Q: What does PBEsol give for the rhombohedral NiGaF6(10-10) surface (space group R-3, No. 148) (5.6 Å film)?
A: The max. atomic spin moment ms is 1.938 μ_B.

Task: estimate the HLE17 result for orthorhombic CrSeI (space group Pmmn, No. 59).
Answer: max. atomic spin moment ms 3.605 μ_B

Task: estimate the HISS result for a (110)-cut slab of SrMnZrN3 (about 9 Å thick (on the ordered crystal's own axes), with Ba for the outermost Sr).
Answer: max. atomic spin moment ms 2.964 μ_B

Task: estimate the HSEsol result for a (001)-cut slab of EuVO4 (about 11 Å thick).
Answer: max. atomic spin moment ms 5.963 μ_B

Task: estimate the r2SCAN result for the rhombohedral ZnRhF6(10-10) surface (space group R-3, No. 148) (7.2 Å film).
Answer: max. atomic spin moment ms 0.629 μ_B

Q: What does r2SCAN give for ScInCrF6 (space group C2)?
A: The max. atomic spin moment ms is 3.296 μ_B.

Task: estimate the optB86b-vdW+U result for cubic Tl2VF6 (space group Fm-3m, No. 225).
Answer: max. atomic spin moment ms 1.119 μ_B

Q: What does r2SCAN give for the tetragonal RbMoPO5Cl(1 0 0) surface (space group P4/nmm, No. 129) (9.7 Å film)?
A: The max. atomic spin moment ms is 0.882 μ_B.

Q: What does PBEsol+U+D4 give for an atomically thin sheet of UO2Cl?
A: The max. atomic spin moment ms is 0.842 μ_B.

Q: What does HSE06 give for the orthorhombic IrCoNiAl3(0 1 0) surface (space group Amm2, No. 38) (8.2 Å film)?
A: The max. atomic spin moment ms is 1.702 μ_B.

Q: What does r2SCAN+rVV10 give for Ni2Ge3O8 (space group C2/m)?
A: The max. atomic spin moment ms is 1.680 μ_B.

Q: What does r2SCAN give for a molybdenum dopant on a zinc site (Mo_Zn) in wurtzite ZnO (space group P63mc, No. 186) (1 in 18) (remark: doubtful: the result may have an error that comes from the set-up or the analysis)?
A: The max. atomic spin moment ms is 1.212 μ_B.

Q: What does HSE06 give for tetragonal MnFe2MgN (space group P4/mmm, No. 123)?
A: The max. atomic spin moment ms is 3.648 μ_B.

Q: What does TASK give for a potassium dopant on a radium site (K_Ra) in cubic Ra2ZrSnO6 (space group Fm-3m, No. 225) (1 in 8)?
A: The max. atomic spin moment ms is 0.043 μ_B.

Task: estimate the PBEsol+SOC result for the orthorhombic H2MnOCl2(1 0 0) surface (space group Pnma, No. 62) (4.4 Å film).
Answer: max. atomic spin moment ms 4.457 μ_B and largest single-atom μ_orb (magnitude) 0.002 μ_B

Task: estimate the TASK result for Cs2Rb2RhO4 (space group Cm).
Answer: max. atomic spin moment ms 1.654 μ_B

Task: estimate the PBEsol result for the orthorhombic EuHfS3(0 0 1) surface (space group Pnma, No. 62) (12.9 Å film).
Answer: max. atomic spin moment ms 6.745 μ_B

Q: What does PBEsol give for a (11-20)-cut slab of NiF3 (about 10 Å thick, with Cl for the outermost F)?
A: The max. atomic spin moment ms is 1.591 μ_B.

Q: What does r2SCAN give for a neutral Cu vacancy in CuF3 (space group P6322) (24-atom cell) (remark: doubtful)?
A: The max. atomic spin moment ms is 1.113 μ_B.

Task: estimate the r2SCAN result for a neutral rhenium vacancy (V_Re) in monoclinic Sr2CoReO6 (space group P21/c, No. 14) (40-atom cell) (remark: not the ground state).
Answer: max. atomic spin moment ms 2.857 μ_B

Q: What does HSE06 give for the trigonal Cs2ScCoBr6(10-10) surface (space group P-3m1, No. 164) (13.1 Å film)?
A: The max. atomic spin moment ms is 1.961 μ_B.

Task: estimate the vdW-DF-cx result for the (11-20) surface of LaMnSbO6 (space group P312) (7.7 Å film).
Answer: max. atomic spin moment ms 2.577 μ_B

Task: estimate the HSE06 result for the rhombohedral CrWN2(11-20) surface (space group R3m, No. 160) (8.5 Å film) (remark: not the ground state).
Answer: max. atomic spin moment ms 3.337 μ_B

Task: estimate the revTPSS result for monoclinic CaFeOSe (space group P21, No. 4).
Answer: max. atomic spin moment ms 3.260 μ_B
Experiment gives CaFeOSe (Cmc21) an ordered moment of 3.52 μB (for Fe, 5 K, powder neutron diffraction).